Experimentally, Ga2S3 (Cc) has a highest zone-centre phonon of 411 cm⁻¹ (powder, infrared spectroscopy). At the DFT (PBE) level, rhombohedral Ga2S3 [R-3] (remark: without LO-TO splitting) shows a top zone-centre optical mode of 326 cm-1.

According to DFT (PBE), D022 Ni3V [I4/mmm] (at 8 GPa) has a volume strain ε_V of -3.405 %.

At the r2SCAN meta-GGA level, tetragonal Au2In [I4/mmm] shows an average nearest-neighbor distance of 2.819 Å, an a-axis length of 3.710 Å, a cell length c of 8.459 Å and an average In-site bond length (14 nearest neighbors) of 3.165 Å.

At the DFT-LDA level, rhombohedral AuZn [R-3m] shows a DOS within ~0.2 eV of E_F of 0.304 states/eV per atom and a Fermi-surface average of v_F of 10.72 10⁵ m/s.

At the DFT-LDA level, hexagonal PdSe2 [P63/mmc] shows an E_f of -0.08 eV/atom.

According to rev-vdW-DF2, hexagonal SeTeW [P-6m2] (+0.5% (0001) biaxial strain) has a minimum optical phonon frequency ω_min at the Γ point (imaginary modes negative) of 22.59 cm-1.

According to PBE+D3(BJ), rhombohedral SSeSn [R3m] (with the lattice vectors of WSSe) has an average nearest-neighbor distance of 2.639 Å and an average Sn-site bond length (6 nearest neighbors) of 2.687 Å.

According to WC, LiMnS2 [R-3m] (-2.25% biaxial strain in the (10-10) plane) (remark: not the ground state) has a DOS within ~0.2 eV of E_F of 0.462 states/eV per atom, a Fermi-surface average of v_F of 3.173 10⁵ m/s, a spin polarization near the Fermi level of 69.12 % and a maximum local spin moment of 3.645 μB.